Simulation summary

* spinel CdAl₂O₄: r²SCAN formation energy -2.7 eV per atom; vs expt.: formation enthalpy -1917 kJ/mol (298 K, Kubaschewski's thermochemical tables)
* Ba₄ZnGaN₄ (C2/m, #12): optB86b-vdW magnetization M 0.0 μ_B/atom
* wurtzite GaSb (P6₃mc, #186): G₀W₀@r²SCAN, with spin-orbit coupling where it matters, averaged at 300 K, over all directions G₀W₀ mean hole effective mass mh* 0.22 m_e; vs expt.: GaSb (F-43m): hole mass 0.39 m_e (300 K)
* CsKFe2Si2O8 (P21): r²SCAN+U+rVV10 formation energy -2.4 eV per atom
* GaGe₂Si₄As (C2/m, #12), temperature: 300: Boltzmann equation in PET-MAD, on a structure that the potential relaxed and DFT didn't (remark: without scattering by electrons) MLIP-based phonon thermal conductivity in the b direction at 300 K from Boltzmann transport theory 55.03 W m⁻¹ K⁻¹, lattice contribution to the c-axis thermal conductivity at 300 K from Boltzmann transport theory with a machine learning potential (MLP) 45.91 W m⁻¹ K⁻¹
* Ba₅Zr₂Ti₂NbN₁₀ (P4, #75), wavelength: 1550, thickness: 10: r²SCAN+rVV10, for the best-conducting or the mean polarisation lowest plasmon resonance energy (max-conductivity or avg. polarization) 0.96 eV
* PbBi₃ (R3̄m, #166): r²SCAN+rVV10 crystallographic density Dx 10.14 g/cm^3, energy above the convex hull of competing phases 39 meV atom⁻¹, E_coh per atom 2.65 eV per atom, Fermi-level density of states 0.49 per eV per atom
* Mo₃NiB₃ (Cmcm, #63), spin-orbit: if heavy: r²SCAN lowest principal value of ρe-ph at 300 K from r2SCAN with any correction for spin-orbit interaction 20.69 μΩ cm, resistivity anisotropy ρ_max/ρ_min (r2SCAN, with any spin-orbit correction) 1.42, electrical resistivity due to phonon scattering at 77 K in the Ziman approximation, using r2SCAN with any correction for spin-orbit interaction 1.83 μΩ cm, temperature coefficient of the phonon-limited resistivity at 300 K (r2SCAN, with any spin-orbit correction) 0.433 % per K, Drude relaxation time at 300 K 13.9 fs, plasma energy ħω_p (r2SCAN) 3.86 eV
* ordered Cs₀.₅Rb₀.₅Al₃GeSb₂ (Pmn2₁, #31): HSE06 formation energy -0.2 eV per atom
* ScZr3Sb2Te2 (P-3m1), no spin: r²SCAN+rVV10 formation energy -1.0 eV per atom
* Hf₃SnO₈ (P2, #3): r²SCAN formation energy -3.3 eV per atom
* (112)-oriented KAuH₃ surface (P4/mbm, #127): r²SCAN+rVV10 E_vac − E_VBM 4.5 eV